crystal, symmetry, case, theory, remark, result, expt.
Cs2AsCl5, No. 107, -, DFT-r2SCAN, without LO-TO splitting, top zone-centre optical mode 368 cm^-1, -
ScMoC2, No. 194, -, DFT-PBEsol, -, electronic DOS in a window of about ±0.2 eV centered on the Fermi energy 0.622 states/eV per atom; G_Hill 113.0 GPa; modulus of elasticity (Hill average) 295.9 GPa; C11 450.0 GPa; C12 127.6 GPa; C13 188.4 GPa, -
PtGeS, Pca21, -, DFT (LDA), doubtful: it includes the strain energy of another functional's geometry, heat of formation -0.7 eV per atom, -
PbCdSn2Se4, No. 12, -, PET-MAD-S 1.6 (machine-learned potential), without LO-TO splitting, top zone-centre optical mode 151 cm^-1, -
Cd2SSe, No. 156, -, PET-MAD-S 1.6 (machine-learned potential), -, heat of formation -0.8 eV per atom, -
titanium(IV) oxide, No. 33, uniaxially strained by +1% along [010], PET-OMAD-S (machine-learned potential), -, mean atomic volume 24 A^3/atom, unstrained TiO2 (P42/mnm): volume = 10.39 Å³/atom (diffraction)
Na2RbPS4, No. 121, -, DFT-HSE06, doubtful: it includes the strain energy of another functional's geometry, heat of formation -1.0 eV per atom, -
D022 tantalum trialuminide, -, -1.5% equibiaxial strain in (100), EAM (force field), -, mean atomic volume 17 A^3/atom, "unstrained TaAl3 (I4/mmm): volume = 15.75 Å³/atom (293 K, diffraction)"
Na2In2OSe3, C2, on the lattice of Na2Ga2OSe3, DFT-r2SCAN, -, lowest optical phonon frequency at Γ (imaginary shown as negative) 60.18 cm^-1; mean clamped-ion dielectric constant 5.065; zero-frequency electronic refractive index (directional average) 2.251, -
Mg2La3In, No. 65, -, DFT-PBEsol, without LO-TO splitting, top zone-centre optical mode 201 cm^-1, -
LaCuSnS3, No. 11, -1% equibiaxial strain in (001), DFT-PBEsol, -, static dielectric constant ε_0 26, -
Rb2CdF2Cl2, No. 139, at p = 3 GPa, DFT-PBEsol, -, lowest optical phonon frequency at Γ (imaginary shown as negative) 55.83 cm^-1; mean clamped-ion dielectric constant 2.807; zero-frequency electronic refractive index (directional average) 1.675; birefringence (n_e − n_o) 0.064, -
brownmillerite-type Sr2In2O5, -, -1.2% equibiaxial strain in (100), DFT-PBEsol, -, strain energy E_s 2.302 meV/atom; mean in-plane stress (negative in compression) -2.006 GPa, -
RuCoGa2, No. 123, -, DFT-PBEsol, -, mean atomic volume 13 A^3/atom, -
Ag2LiAsSe4, No. 82, -, DFT-PBEsol, -, calculated electronic band gap 0.2 eV, -
Zr2AsPTeSe, No. 8, -, DFT-HSE06, -, mean atomic volume 21 A^3/atom, -
Nb2Ta4Mo3, No. 164, -, DFT-PBEsol, -, ρ(300 K) 11 uOhm cm, -
Ba2Sr2Ti2Te7Se, P1, -, PET-OMat-S (machine-learned potential), doubtful: the cell and its end members may not have kept one structure, energy relative to the composition-weighted average of BaSrTiSe4 and BaSrTiTe4 in their P21/m forms -2.616 meV/atom, -
AgCuGa2O4, No. 187, -2.4% equibiaxial strain in (0001), WC, -, calculated electronic band gap 0.4 eV, -
Co4As4SeS3, No. 146, -, TASK, -, directionally averaged hole effective mass (harmonic mean) 0.485 m_0, -
In3AlAs4, No. 6, -, WC, -, mean atomic volume 27 A^3/atom, -
lanthanum aluminum germanide, No. 191, -, DFT-HSE06, -, calculated electronic band gap 0.0 eV, "LaAlGe (body-centred tetragonal, LaPtSi type, I41md): band gap = 0 eV (metallic, no gap)"
Ni3O8, R-3, -, DFT-r2SCAN, not the ground state, lattice constant a 6.613 Å; lattice parameter c 7.950 Å; ρ_calc 5.031 g/cc; average nearest-neighbor distance ⟨d_NN⟩ 1.565 Å, -
Ba2As, Fm-3m, -, r2SCAN+D3(BJ), -, electronic DOS in a window of about ±0.2 eV centered on the Fermi energy 0.613 states/eV per atom; ⟨v_F⟩ 4.088 10⁵ m/s; ħω_p (directional average) 2.731 eV; orientationally averaged ρλ figure of merit 30.81 10⁻¹⁶ Ω m², -
BaHfAu2Ga2, No. 38, -, WC, -, electronic DOS in a window of about ±0.4 eV centered on the Fermi energy 0.457 states/eV per atom, -
Ca2IrRhN2, Pmmm, -, HSE03+SOC, -, mean atomic volume 16 A^3/atom, -
MoCu, No. 51, -, N12, -, electronic DOS in a window of about ±0.2 eV centered on the Fermi energy 0.751 states/eV per atom; ⟨v_F⟩ 3.796 10⁵ m/s, -
Ga2S2Te, No. 109, -, DFT-r2SCAN, -, C44 24.76 GPa; polycrystalline Poisson's ratio ν (Hill average) 0.198; polycrystalline longitudinal elastic wave velocity v_l 3.783 km s⁻¹; shear sound speed (polycrystalline) 2.321 km s⁻¹; Debye temperature from elastic constants 257.6 K, -
NbTa2W3, No. 123, -, LDA (VWN), -, electronic DOS in a window of about ±0.2 eV centered on the Fermi energy 0.717 states/eV per atom, -
CaScCuTe3, No. 11, -, DFT-r2SCAN, -, electron effective mass m* 0.46 m_0, -
KRbLi2I4, No. 38, -, WC, doubtful: it includes the strain energy of another functional's geometry, energy relative to the composition-weighted average of RbLiI2 and KLiI2 in their Cmcm forms 0.869 meV/atom, -
RbLi2PBr6, R-3, -, PET-OMAD-S (machine-learned potential), -, lowest optical phonon frequency at Γ (imaginary shown as negative) 41.35 cm^-1, -